DFT results

At the r2SCAN+rVV10 level, GeSi8 in P21 shows a modulus of elasticity in shear of 60 GPa and a Young's modulus E of 148 GPa.
According to r2SCAN+rVV10, CsZr2Au3Ga3 in P-6m2 (without spin polarization) has an E_f of -0.54 eV per atom.
At the r2SCAN, at 300 K with vibrations level, CaSc2O4 in Fd-3m shows a phonon-corrected volume V at room temperature from the r2SCAN meta-GGA of 13.46 Å3/atom. When CaSc2O4 (Pnma) is measured, the volume is 12.20 Å³/atom (diffraction).
According to r2SCAN+rVV10, a (10-2)-oriented surface of Pt2ZnAl in P21 has an E_surf of 1.79 J/m².
According to r²SCAN, a (11-26)-oriented surface of Mg2Ni3Pt in R-3m has an E_surf of 1.82 J/m².
At the r2SCAN+rVV10 level, SrGdCuSe3 in Pnma shows an E_f of -1.79 eV per atom.
At the HSE level, ordered Mg0.75Hg0.25Te in P-43m shows a calculated Eg (direct) of 1.99 eV and a calculated Eg^SOC of 1.70 eV.
At the HSE level, ZnSiP2 in P-4m2 shows a calculated Eg (direct) of 1.46 eV. As measured, ZnSiP2 (chalcopyrite, I-42d) has a smallest direct gap of 2.96 eV (298 K, at Gamma).
According to r²SCAN, As2O5 in P212121 has a B0 of 97 GPa. In the lab, it shows a bulk modulus of 78.1 GPa.
According to HSE, Cs2NaLaH6 in Fm-3m has a calculated Eg (direct) of 3.42 eV, a calculated Eg^SOC of 3.20 eV, a theoretical density of 3.30 g/cm^3 and an energy relative to competing phases of 130 meV/atom.
At the r²SCAN level, ThGe in P63/mmc shows an E_f of -0.51 eV per atom.
According to r²SCAN, Mg10Hg2B18O39 in Cm has a V/N of 9.3 Å3/atom.